| Compound | Space group | System | Method | Calculated energy gap [eV] | observed |
|---|---|---|---|---|---|
| ferroelectric LiTaO3 | R3c | -3% biaxial strain in the (0001) plane | PBEsol | 3.8 | unstrained LiTaO3 (R3c): optical gap = 4.64 eV (single crystal, optical absorption) |
| cesium iodide | Pm$\bar{3}$m, cubic | keeping the TlI lattice | TPSS | 3.8 | unstrained CsI (B2 (CsCl-type), Pm-3m): band gap = 6.3 eV |
| C49-titanium disilicide | - | +1.5% (010) biaxial strain, out-of-plane dimension fixed | PBE | 0.0 | unstrained TiSi2 (C49, Cmcm): band gap = 0 eV (metallic, no gap) |
| ordered Hf$_{0.25}$Ti$_{0.75}$O$_{2}$ | P2/m, monoclinic | (001) in-plane biaxial strain of -1.5% | GW (G0W0@PBEsol) | 3.6 | - |